Simulation summary

At the GGA-PBE level, wurtzite magnesium oxide shows a volume of 12 Å³/atom. In experiments on MgO (Fm-3m), the volume is 9.44 Å³/atom (diffraction).